How well do first-principles methods describe C13H9NSe (P212121)?

### Volume
| source | value | notes |
|---|---|---|
| rVV10 | 10.48 Å³/atom | calculated |
| HSE06+D3(BJ) | 10.54 Å³/atom | calculated |
| r2SCAN+D3(BJ) | 10.48 Å³/atom | calculated |
| expt. | 10.91 Å³/atom | 163 K, diffraction |